Computed values

We ran OFR2 on silver indium aluminum selenide (Ag$_{3}$InAl$_{2}$Se$_{6}$) (I$\bar{4}$) (remark: doubtful: it includes the strain energy of another functional's geometry) and found that its ΔH$_{f}$ is -0.6 eV per atom. When YScPd2 (P4/mmm) is calculated with MS-PBEl (remark: doubtful: it includes the strain energy of another functional's geometry), the ΔH$_{f}$ is -0.9 eV per atom. We ran DFT-r2SCAN on HfS3SeTa (Pm, No. 6) (remark: doubtful: it includes the strain energy of another functional's geometry) and found that its ΔH$_{f}$ is -1.4 eV per atom. We ran r2SCAN+SOC on ScAg$_{8}$ intermetallic (I4/mmm) and found that its ΔH$_{f}$ is -0.1 eV per atom. When Ta$_{12}$FeOsRu$_{2}$ intermetallic (Cm) is calculated with DFT-HSE06, the ΔH$_{f}$ is -0.2 eV per atom. When PtZn$_{7}$Ag intermetallic (Fmm2) is calculated with DFT-r2SCAN, the ΔH$_{f}$ is -0.2 eV per atom. We ran DFT-r2SCAN on strontium copper manganese germanide (SrCuMnGe$_{2}$) (I$\bar{4}$m2) (remark: doubtful: it includes the strain energy of another functional's geometry) and found that its ΔH$_{f}$ is -0.4 eV per atom. When ordered CaGa$_{2}$Sn$_{0.25}$Ge$_{0.75}$ (I4/mmm) is calculated with DFT-PBEsol, the ΔH$_{f}$ is -0.3 eV per atom. We ran PET-OMat-S (machine-learned potential) on Sc$_{6}$NiZn$_{5}$ intermetallic (Cmmm) and found that its ΔH$_{f}$ is -0.4 eV per atom. When Pt2PTe3 (P-3m1) is calculated with DFT-HSE06 (remark: doubtful: it includes the strain energy of another functional's geometry), the ΔH$_{f}$ is -0.4 eV per atom. When yttrium ruthenium bismuth antimonide (Y$_{6}$Ru$_{8}$BiSb) (P2/m) is calculated with PET-OMat-S (machine-learned potential), the ΔH$_{f}$ is -0.2 eV per atom. When D024 ZrPd$_{3}$ (P6$_{3}$/mmc) is calculated with DFT-PBEsol, the ΔH$_{f}$ is -0.9 eV per atom. In experiments on ZrPd3 (P63/mmc), the formation enthalpy is -337.6 kJ/mol (powder, direct synthesis calorimetry). When ordered Ga$_{0.5}$Al$_{0.5}$BN$_{2}$ (P3m1) is calculated with DFT-HSE06, the ΔH$_{f}$ is -0.7 eV per atom. When tantalum niobium germanide (Ta$_{2}$NbGe$_{2}$) (P4/mbm) is calculated with SevenNet-0 (machine-learned potential), the ΔH$_{f}$ is -0.4 eV per atom. When La$_{3}$Pt$_{2}$Cu$_{4}$ intermetallic (C2/m) is calculated with MACE-MPA-0 (machine-learned potential), the ΔH$_{f}$ is -0.6 eV per atom. When HfSn2SiO8 (Immm) is calculated with LAK, the ΔH$_{f}$ is -2.6 eV per atom. When CaCu$_{4}$Zn$_{2}$ intermetallic (I4/mmm) is calculated with optB88-vdW (remark: doubtful: it includes the strain energy of another functional's geometry), the ΔH$_{f}$ is -0.2 eV per atom. We ran PET-MAD-S 1.6 (machine-learned potential) on YLuCl3F3 (Fmm2) and found that its ΔH$_{f}$ is -3.5 eV per atom. We ran DFT-r2SCAN on Zn$_{7}$S$_{3}$Se$_{4}$ (Imm2) and found that its ΔH$_{f}$ is -0.9 eV per atom. We ran DFT-PBEsol on SrPdIn intermetallic (Pnma) and found that its ΔH$_{f}$ is -0.7 eV per atom. We ran PET-OMat-S (machine-learned potential) on Cd$_{6}$Te$_{5}$Se (Cm) and found that its ΔH$_{f}$ is -0.5 eV per atom. We ran DFT-r2SCAN on Ba$_{2}$MgS$_{2}$I$_{2}$ (I4/mmm) and found that its ΔH$_{f}$ is -2.1 eV per atom. We ran DFT-HSE06 on VPd$_{5}$Au$_{2}$ intermetallic (I4/mmm) (remark: doubtful: it includes the strain energy of another functional's geometry) and found that its ΔH$_{f}$ is -0.2 eV per atom. We ran DFT-r2SCAN on zinc molybdenum oxide (ZnMoO$_{4}$) (P2$_{1}$/c) and found that its ΔH$_{f}$ is -1.9 eV per atom. In the lab, ZnMoO4 (P-1) shows a formation enthalpy of -1139.7 kJ/mol, or -1.9687 eV/atom. When Hf$_{2}$Ti$_{3}$CN$_{4}$ (I4mm) is calculated with rMS-RPBEl (remark: doubtful: it includes the strain energy of another functional's geometry), the ΔH$_{f}$ is -1.5 eV per atom. When Sr6SeTe5 (C2/m) is calculated with MACE-MPA-0 (machine-learned potential), the ΔH$_{f}$ is -1.8 eV per atom. We ran BEEF-vdW on Sc$_{6}$NiGa$_{5}$ intermetallic (Cmmm) (remark: doubtful: it includes the strain energy of another functional's geometry) and found that its ΔH$_{f}$ is -0.6 eV per atom. When Sr$_{2}$PdAg intermetallic (P2$_{1}$/m) is calculated with PET-OMat-S (machine-learned potential), the ΔH$_{f}$ is -0.5 eV per atom. We ran r2SCAN-L on Rb$_{4}$IBr$_{3}$F$_{4}$ (Amm2) (remark: doubtful: it includes the strain energy of another functional's geometry) and found that its ΔH$_{f}$ is -2.0 eV per atom. We ran DFT-r2SCAN on VW2Ge3Si3 (I4mm) and found that its ΔH$_{f}$ is -0.1 eV per atom. When Ta$_{2}$Pd intermetallic (Fmmm) is calculated with r2SCAN+SOC (remark: doubtful: it includes the strain energy of another functional's geometry), the ΔH$_{f}$ is -0.2 eV per atom. We ran r2SCAN+SOC on Ti$_{3}$InAl$_{2}$ intermetallic (P4/mmm) and found that its ΔH$_{f}$ is -0.4 eV per atom.